First-principles data

We ran SevenNet-0 (machine-learned potential) on KAuSeO6 (space group P312) and found that its lowest q = 0 optical phonon frequency ν_opt (minus sign if imaginary) is 100.1 cm⁻¹.

When ordered Ga₀.₈₇₅Al₀.₁₂₅P (space group P-4m2, #115) is calculated with HSE06@PBE, the computed bandgap is 2.20 eV.

We ran vdW-DF-cx on CoNi₃Si₄ (cobalt nickel silicide) (space group Pm, #6) (at 12 GPa) and found that its average DOS within approximately ±0.2 eV of the Fermi level is 0.280 states/eV per atom.

We ran r²SCAN+D3(BJ) on Hf₂TiSe₆ (hafnium titanium selenide) (space group P-3m1, #164) and found that its enthalpy of formation is -1.46 eV per atom.

We ran r2SCAN meta-GGA on Cs2SiBrI5 (space group I4mm) (remark: doubtful) and found that its hole effective mass (harmonic mean over directions) is 0.883 m0.

When WNbSe₂Te₂ (space group P3m1, #156) (+1.6% biaxial strain in the (0001) plane, other dimensions held) is calculated with rev-vdW-DF2, the total energy per atom referenced to zero strain is 5.820 meV per atom and the average in-plane stress (tensile positive) is 2.542 GPa.

When Ti₂NbCo₈Cu intermetallic (space group Pmm2, #25) (+2% biaxial strain in the (001) plane) is calculated with r2SCAN meta-GGA, the longest Co bond length in the first coordination shell is 2.771 angstrom and the strain perpendicular to the (001) plane is -1.850 %.

We ran r2SCAN meta-GGA on CaCu₂O₄ (calcium copper oxide) (space group I4₁/a, #88) (-1.5% biaxial strain in the (001) plane) (remark: doubtful) and found that its hole effective mass (harmonic mean over directions) is 4.326 m0.

We ran SevenNet-l3i5+D3(BJ) (machine-learned potential) on ordered W₀.₅Mo₀.₅Se₁.₅Te₀.₅ (space group P3m1, #156) (-3% uniaxial strain along [1-100]) and found that its total energy per atom referenced to zero strain is 5.553 meV per atom and its σ (uniaxial, tension positive) is -2.788 GPa.

When In2GaYN4 (space group Pm) (+2% uniaxial strain along [001], other dimensions held) is calculated with r2SCAN meta-GGA, the ⟨d_NN⟩ is 2.087 angstrom, the shortest In–X distance (X in the first shell) is 2.169 angstrom and the longest In bond length in the first coordination shell is 2.198 angstrom.

When ZrSnS₄ (zirconium tin sulfide) (space group C2/m, #12) is calculated with vdW-DF-cx, the average DOS within approximately ±0.4 eV of the Fermi level is 0.122 states/eV per atom.

When In2AsP (space group P-4m2) is calculated with r2SCAN meta-GGA, the volume is 27.1 Å³ per atom.

When GeTiO4 (space group Cmmm) is calculated with DFT (PBE), the volume is 10.3 Å³ per atom.

When LiTi₂O₄ spinel is calculated with GFN1-xTB (tight binding), the volume is 8.0 Å³ per atom. In experiments on LiTi2O4 (Fd-3m), the volume is 10.55 Å³/atom (diffraction).

We ran PET-MAD-S 1.6 (machine-learned potential) on ordered Au₂PbP₁.₅Sb₀.₅ (space group Cm, #8) (+2% uniaxial strain along [100]) and found that its total energy per atom referenced to zero strain is 3.149 meV per atom and its σ (uniaxial, tension positive) is 2.106 GPa.

When Be₂Mn intermetallic (space group P6₃/mmc, #194) is calculated with DFT (PBE), the average DOS within approximately ±0.4 eV of the Fermi level is 0.665 states/eV per atom.

We ran PET-OMAD-S (machine-learned potential) on ThCr2Si2-type BaRu2As2 (space group I4/mmm) and found that its lowest q = 0 optical phonon frequency ν_opt (minus sign if imaginary) is 82.09 cm⁻¹.

When MgAg2La (space group Fm-3m) is calculated with vdW-DF-C09, the average DOS within approximately ±0.2 eV of the Fermi level is 0.874 states/eV per atom and the avg. Fermi velocity v_F is 4.162 10⁵ m/s.

When Fe₅Co₂ intermetallic (space group Fmmm, #69) (+2.4% biaxial strain in the (001) plane) is calculated with EAM (force field), the volume is 11.9 Å³ per atom.

We ran r2SCAN meta-GGA on In₄BP₅ (space group Cm, #8) (-1% biaxial strain in the (001) plane) and found that its hole effective mass (harmonic mean over directions) is 0.173 m0, its total energy per atom referenced to zero strain is 1.964 meV per atom and its average in-plane stress (tensile positive) is -1.343 GPa.

When IrPtGeSi (space group Pm, #6) is calculated with DFT (PBE), the volume is 15.7 Å³ per atom.

We ran PET-OMAD-S (machine-learned potential) on ordered Mg₀.₇₅Zn₀.₂₅S₀.₅Se₀.₅ (space group I4/mmm, #139) and found that its volume is 18.4 Å³ per atom.

We ran SevenNet-0 (machine-learned potential) on ordered Ta₀.₅Nb₀.₅O₂ (space group P2₁/c, #14) and found that its VRH shear modulus G is 66.67 GPa, its Young's modulus (Voigt–Reuss–Hill average) is 181.1 GPa, its ν (Hill average) is 0.358, its longitudinal sound speed in the polycrystalline material is 6.263 km s⁻¹, its v_t (polycrystal) is 2.944 km s⁻¹ and its Debye temperature from elastic wave velocities is 429.1 K.

When CoAg₂Al intermetallic (space group P3m1, #156) (+1.5% uniaxial strain along [11-20]) is calculated with r2SCAN meta-GGA, the computed bandgap is 0.00 eV.

When ordered Zn₂Sn₀.₅Si₀.₅O₄ (space group I-4, #82) (-1.5% biaxial strain in the (110) plane) is calculated with rigid-ion Morse (force field), the total energy per atom referenced to zero strain is 3.116 meV per atom and the average in-plane stress (tensile positive) is -2.681 GPa.

When indium(I) bromide (space group Pm-3m, #221) is calculated with DFT (PBEsol), the enthalpy of formation is -0.78 eV per atom. Experiment gives InBr (Cmcm) a formation enthalpy of -41.9 kcal/mol (298 K).

We ran WC on ordered In₀.₅Ga₀.₅AlO₃ (space group R3, #146) (at 7.5 GPa) and found that its volume is 9.6 Å³ per atom.

We ran DFT (PBEsol) on ScInAlGaN4 (space group Imma) (+1.6% biaxial strain in the (010) plane) and found that its hole effective mass (harmonic mean over directions) is 0.571 m0, its total energy per atom referenced to zero strain is 7.404 meV per atom and its average in-plane stress (tensile positive) is 7.220 GPa.

We ran DFT (PBE) on Cr₅Te₈ (chromium telluride) (space group P-3m1, #164) (at 1 GPa) and found that its net spin moment is 1.06 Bohr magnetons per atom. Experiment gives CrTe1.6 (alloy, C2/m) at ambient pressure a saturation moment per atom of 0.9231 μB (saturation magnetization).

We ran DFT (PBE) on ordered Hf₀.₅Zr₀.₂₅Ti₀.₂₅N (space group Pmm2, #25) (+2% biaxial strain in the (001) plane) and found that its cell parameter a is 3.248 angstrom, its b-axis length is 4.583 angstrom, its c is 6.271 angstrom, its ρ is 9.822 g/cm3, its ⟨d_NN⟩ is 2.238 angstrom and its shortest N–X distance (X in the first shell) is 2.201 angstrom.

We ran DFT (PBEsol) on WMn intermetallic (space group R-3m, #166) (remark: not the ground state; doubtful) and found that its net spin moment is 0.56 Bohr magnetons per atom.

We ran PET-OMat-S (machine-learned potential) on HfZr2O6 (space group C2) (-2.4% uniaxial strain along [100]) and found that its volume is 25.1 Å³ per atom.